DFT results

1. AuCu6Sn5 [P-6m2], neutral Au-on-Sn antisite (site 3 of 3), 36-atom cell, from the pure elements: optB88-vdW (remark: doubtful: it includes the strain energy of another functional's geometry) defect formation energy 0.21 eV
2. MgScRhPt intermetallic [F4̄3m]: PET-MAD-S 1.6 (machine-learned potential) volume 15.9 Å³ per atom
3. cadmium zinc telluride (CdZnTe₂) [C2], Ag_Cd (site 2 of 3), 1 of 9 replaced: r2SCAN+rVV10 substitution energy 1.41 eV
4. Ta₅Fe intermetallic [P4/mmm], (110)-oriented surface, 9.0 Å thick film: HISS net moment 0.07 μB per atom
5. yttrium scandium nitride (Y₃Sc₄N₇) [R3̄m], neutral Sc_Y (site 2 of 2), 42-atom cell, chemical potentials of the pure elements: DFT-r2SCAN defect formation energy -0.44 eV
6. cesium rubidium osmium oxide (CsRbOsO₄) [I4̄], Ca_Rb, 1 of 4 replaced: DFT-PBEsol substitution energy -1.45 eV
7. anatase (titania): HSE12s theoretical band gap 4.06 eV [measured: band gap = 3.2 eV (anatase)]
8. La2Sb [I4/mmm], (100) surface, 9.1 Å film: WC density of states within about 0.2 eV of the Fermi level 1.314 states/eV per atom